Crystal & Symmetry & Theory & Remark & Result & experiment \\
\hline
monoclinic MgV$_{2}$Si$_{4}$O$_{10}$F$_{2}$ & C2/m, No. 12 & r²SCAN & - & maximum atomic magnetic moment μ$_{max}$ 2.19 μB; volume magnetization μ$_{0M}$ 0.00 T; E(lowest non-FM order) − E(FM) -136 meV per magnetic atom & - \\
monoclinic CrMoO$_{4}$ & C2/m, No. 12 & r2SCAN+U & - & maximum atomic magnetic moment μ$_{max}$ 2.36 μB; volume magnetization μ$_{0M}$ 0.00 T; E(lowest non-FM order) − E(FM) -26 meV per magnetic atom & - \\
rhombohedral Ni$_{7}$Zn$_{6}$Ge$_{2}$ & R-3m, No. 166 & r²SCAN & the magnetic order is undecided & maximum atomic magnetic moment μ$_{max}$ 0.29 μB; volume magnetization μ$_{0M}$ 0.06 T; spin polarization ratio at the Fermi energy (absolute value) 15 %; E(lowest non-FM order) − E(FM) 0.0 meV per magnetic atom & - \\
monoclinic Co$_{4}$GeP$_{3}$ & P2$_{1}$/m, No. 11 & r²SCAN & the magnetic order is undecided & maximum atomic magnetic moment μ$_{max}$ 0.18 μB; spin polarization ratio at the Fermi energy (absolute value) 46 %; E(lowest non-FM order) − E(FM) 1 meV per magnetic atom & - \\
Ba2BiCoO6 & I4/mmm & r2SCAN+U & - & maximum atomic magnetic moment μ$_{max}$ 2.86 μB; volume magnetization μ$_{0M}$ 0.00 T; E(lowest non-FM order) − E(FM) -120 meV per magnetic atom & - \\
triclinic KBa$_{7}$Sr$_{7}$Cm(O$_{2}$)$_{16}$ & P1, No. 1 & r²SCAN & the magnetic order is undecided & maximum atomic magnetic moment μ$_{max}$ 6.42 μB; volume magnetization μ$_{0M}$ 0.11 T; E(lowest non-FM order) − E(FM) 0.0 meV per magnetic atom & - \\
trigonal Ba$_{2}$Sr$_{4}$NiCoFeMo$_{3}$O$_{18}$ & P3, No. 143 & r²SCAN & - & maximum atomic magnetic moment μ$_{max}$ 3.73 μB; volume magnetization μ$_{0M}$ 0.16 T; spin polarization ratio at the Fermi energy (absolute value) 100 %; E(lowest non-FM order) − E(FM) -20 meV per magnetic atom & - \\
monoclinic WGa$_{31}$Sn$_{8}$Sb$_{16}$Te$_{8}$ & Cm, No. 8 & r2SCAN+rVV10 & the magnetic order is undecided & maximum atomic magnetic moment μ$_{max}$ 1.67 μB; volume magnetization μ$_{0M}$ 0.02 T; E(lowest non-FM order) − E(FM) -1 meV per magnetic atom & - \\
Pt5Ag & Pmmn & r²SCAN & the magnetic order is undecided & maximum atomic magnetic moment μ$_{max}$ 0.20 μB; volume magnetization μ$_{0M}$ 0.10 T; spin polarization ratio at the Fermi energy (absolute value) 12 %; E(lowest non-FM order) − E(FM) 0.0 meV per magnetic atom & - \\
monoclinic MnHf$_{29}$N$_{40}$ & Cm, No. 8 & r²SCAN & the magnetic order is undecided & maximum atomic magnetic moment μ$_{max}$ 2.59 μB; volume magnetization μ$_{0M}$ 0.04 T; E(lowest non-FM order) − E(FM) 0.0 meV per magnetic atom & - \\
monoclinic Mg$_{6}$V$_{11}$TcO$_{36}$ & Cm, No. 8 & r²SCAN & the magnetic order is undecided & maximum atomic magnetic moment μ$_{max}$ 0.85 μB; volume magnetization μ$_{0M}$ 0.04 T; E(lowest non-FM order) − E(FM) 0.0 meV per magnetic atom & - \\
tetragonal Ti$_{15}$Ga$_{5}$Sn$_{4}$ & I4/mcm, No. 140 & r²SCAN & - & maximum atomic magnetic moment μ$_{max}$ 0.77 μB; volume magnetization μ$_{0M}$ 0.00 T; spin polarization ratio at the Fermi energy (absolute value) 0.00 % & - \\
rock-salt CrN & Fm-3m & r²SCAN & - & maximum atomic magnetic moment μ$_{max}$ 2.33 μB; volume magnetization μ$_{0M}$ 0.00 T; E(lowest non-FM order) − E(FM) -249 meV per magnetic atom & ordered moment = 2.4 μB (for Cr, in the orthorhombic phase below the Néel point, by neutron diffraction) \\
YbOs2P2 & P21/m & r²SCAN & the magnetic order is undecided & maximum atomic magnetic moment μ$_{max}$ 0.14 μB; volume magnetization μ$_{0M}$ 0.02 T; spin polarization ratio at the Fermi energy (absolute value) 44 % & - \\
monoclinic BaZr$_{2}$IrTe$_{6}$ & C2/m, No. 12 & r²SCAN & - & maximum atomic magnetic moment μ$_{max}$ 0.30 μB; volume magnetization μ$_{0M}$ 0.00 T; E(lowest non-FM order) − E(FM) -6 meV per magnetic atom & - \\
tetragonal Cu$_{2}$Cd$_{5}$GaS$_{8}$ & P-42m, No. 111 & r²SCAN & the magnetic order is undecided & maximum atomic magnetic moment μ$_{max}$ 0.28 μB; volume magnetization μ$_{0M}$ 0.03 T; spin polarization ratio at the Fermi energy (absolute value) 72 %; E(lowest non-FM order) − E(FM) 1 meV per magnetic atom & - \\